Compound, Space group, Case, Functional, Remark, Atomic volume [A^3/atom], experiment
Al3 Cu2, No. 71, "ε_[100] = -0.8%, uniaxial", EAM (force field), -, 13.2, -
Mo1 Te4 W1, No. 59, "ε_[001] = +1.5%, uniaxial", rVV10, -, 26.8, -
AlLuO3, C2/m, -, MACE-MPA-0+D3(BJ) (machine-learned potential), -, 12.7, -
WMoO4, Cmmm, -, LDA, -, 10.7, -
Ge6 Se5 Te1, No. 8, "ε_[001] = +2.4%, uniaxial", PBEsol, -, 22.5, -
C3 Si2, No. 160, biaxially strained by -3% in the (11-20) plane, LDA, -, 9.0, -
gold, -, -, PBE, -, 18.2, "volume = 16.88 Å³/atom (293 K, diffraction)"
ScAlSb2, P3m1, -, LDA, -, 31.1, -
S3 Se1 Sn2, No. 156, -, PBE+D3(BJ), -, 23.3, -
3C-germanium carbide, -, biaxially strained by -2.25% in the (110) plane, GFN1-xTB (tight binding), -, 12.0, -
Ta5MoC3N3, Imm2, -, PET-OMat-S (machine-learned potential), -, 11.7, -
Hf2 O8 Ti1 Zr1, No. 111, -, r2SCAN, -, 10.7, -
Al5 As3 Ga1 Sb3, No. 6, "ε_[001] = +0.5%, uniaxial", PBEsol, -, 26.0, -
Co1 O2 Zn1, No. 166, initialized in the R-3m phase, MACE-MPA-0 (machine-learned potential), not the ground state, 10.2, -
HfMoSe3Te, P3m1, +1% biaxial strain in the (0001) plane, rev-vdW-DF2, -, 23.8, -
Hg1 S2 Te2 Zn3, No. 156, biaxially strained by -2% in the (0001) plane, PET-MAD-S 1.6 (machine-learned potential), -, 24.9, -
Ga1 Ge2 V1, No. 186, -, r2SCAN, -, 18.0, -
beta-tridymite silica, -, biaxially strained by -3% in the (11-20) plane, BKS (force field), -, 16.5, unstrained SiO2 (P63/mmc): volume = 15.23 Å³/atom (diffraction)
B2 CoFe, Pm-3m, -, LDA, -, 10.6, volume = 11.66 Å³/atom (diffraction)
In2 N5 Sc2 Y1, No. 8, biaxially strained by -1% in the (001) plane, PBEsol, -, 12.2, -
BaSrTi2O6, P4mm, -, WC, -, 12.3, -
Ge1 Ni2 Si1, No. 4, biaxially strained by +1.2% in the (001) plane, MACE-MPA-0 (machine-learned potential), -, 12.2, -
O6 Sn1 Sr2 Zr1, No. 123, -, PBEsol, -, 13.7, -
Ag4 C1 Sr1 Te1, No. 160, -, PBE, -, 21.5, -